At the optB88-vdW level, ordered Hf0.5ZrTi0.5N (Amm2, No. 38) shows an average DOS within approximately ±0.2 eV of the Fermi level of 0.513 states/eV per atom.
According to HSE06@PBE, an ultrathin sheet of MgP2SnS6 (C2, No. 5) (2-layer) has a calculated minimum direct band gap of 3.013 eV.
According to PBE+D3(BJ), a sheet of 1T-HfS2 (P-3m1) (1 layer) has an ionization energy of 6.33 eV.
At the PBE level, the (110) surface of TiGeSi (F222) (8.5 Å film) shows a specific surface energy of 1.84 J/m².
According to PBEsol, ordered Mg0.25Cd0.5Zn0.25S (Pm, No. 6) has a Hill shear modulus of 19.99 GPa, an isotropic Young's modulus in the Voigt–Reuss–Hill (VRH) scheme of 54.24 GPa and a Poisson's ratio (Voigt–Reuss–Hill average) of 0.357.
According to r2SCAN, As incorporated on the S sublattice in CuLaOS (P4/nmm, No. 129) (1/8 substitution) has a substitution energy E_sub of 1.66 eV.
At the PBE level, the orthorhombic ZnSiN2 (1 0 0) surface (Pna2_1, No. 33) (7.9-Å-thick slab) shows a specific surface energy of 1.80 J/m².
According to PBEsol, Ag incorporated on the Cu sublattice in roquesite (InCuS2) (1/8 substitution) has a unit cell dimension a of 5.517 Å, a c-axis length of 11.11 Å, an average bond length at the dopant site (4 nearest neighbors) of 2.478 Å and a ΔV_atom/V_atom of 1.726 %.
At the PBE level, Se incorporated on the Cl sublattice in Mg2AsCl (P3m1, No. 156) (-1.2% biaxial strain in the (0001) plane (indexed on the ordered cell), 11.1% Se doping) shows a calculated largest gap near EF of 1.244 eV and a calculated energy separation between the highest filled and lowest empty states of 0.000 eV.
At the HSE06@PBE level, a slab model of the (001) surface of SiO2 (approx. thickness 9 Å, Se instead of the outermost O) shows a calculated minimum direct band gap of 3.525 eV.
According to r²SCAN+rVV10, Ni5PtMn2 (P4/mmm, No. 123) has an average DOS within approximately ±0.4 eV of the Fermi level of 0.585 states/eV per atom, a DOS spin polarization near EF of -21.04 % and a maximum spin magnetic moment on a single atom of 3.571 μB.
According to PBEsol, ordered Ga2AsBr0.5Cl0.5 (Pm, No. 6) has a mean atomic volume of 27.0 Å3/atom.
At the PBEsol level, a neutral Zn vacancy defect (site 4 of 4) in ordered ZnTe0.25Se0.75 (R3m, No. 160) (32-atom cell, chemical potentials of the pure elements) (remark: doubtful) shows a ΔEf of 2.41 eV.
According to PBE0@PBE, the (0001) surface of β-Ge3N4 (P63/m) (4.7 Å film) has a calculated band gap of 2.08 eV.
According to r2SCAN, S incorporated on the Se sublattice in In2CdSe4 (P-42m, No. 111) (1/16 substitution) has a unit cell dimension a of 5.819 Å, a c-axis length of 6.020 Å, an average bond length at the dopant site (3 nearest neighbors) of 2.519 Å and a ΔV_atom/V_atom of -0.732 %.
As measured, the (111) surface of Fe (Im-3m) has a work function of 4.81 eV (bcc, single crystal, (111) face, photoemission). According to PBEsol, the (111) surface of bcc Fe (Im-3m) (12.1 Å film) has a vacuum work function of 4.07 eV.
At the PBE level, AuPdPt2 (Pmm2, No. 25) (remark: doubtful: the average over energy may be far from the value at the Fermi level itself, and can even change the other way) shows an average DOS within approximately ±0.4 eV of the Fermi level of 1.212 states/eV per atom.
When TaYO4 (M' monoclinic, P2/c) is measured, the formation enthalpy is -2067 kJ/mol (powder, 298 K, oxide melt solution calorimetry with literature oxide enthalpies). At the PBE level, TaYO4 (P2_1, No. 4) (remark: doubtful: it includes the strain energy of another functional's geometry) shows a heat of formation of -3.22 eV atom⁻¹.
In the lab, CdTe (F-43m) shows an ionisation energy of 5.9 eV (photoemission threshold). According to PBEsol, the cinnabar CdTe (10-10) surface (5.2-Å-thick slab) has an ionization energy of 5.36 eV.
At the PBE level, the Al6MoTi (0 1 0) surface (C2/m, No. 12) (3.8-Å-thick slab) shows a specific surface energy of 1.85 J/m².
When Bi4Te3 (R-3m) is measured, a = 4.444 Å (powder XRD). According to PBE+D3(BJ), pilsenite (Bi4Te3) has a unit cell dimension a of 4.446 Å and a c-axis length of 41.49 Å.
According to PBE+D3(BJ), ordered In0.5Ga0.5S0.5Se0.5 (R3m, No. 160) has a directional harmonic mean hole mass ⟨1/mh*⟩⁻¹ of 0.230 m_0, a Hill shear modulus of 18.67 GPa, an isotropic Young's modulus in the Voigt–Reuss–Hill (VRH) scheme of 46.71 GPa, an elastic tensor component C11 of 84.38 GPa and an elastic tensor component C12 of 24.89 GPa.
At the r2SCAN level, a neutral Ru vacancy defect in Ru3Ta (Pm-3m, No. 221) (32-site supercell, μ_Ta at the Ta-rich limit) shows a ΔEf of 2.19 eV.
Measurements on RuSi (phase not stated) find a formation enthalpy of -67 kJ/mol, or -0.347 eV/atom (298 K). According to PBEsol, B20 RuSi (remark: doubtful: it includes the strain energy of another functional's geometry) has a heat of formation of -0.68 eV atom⁻¹.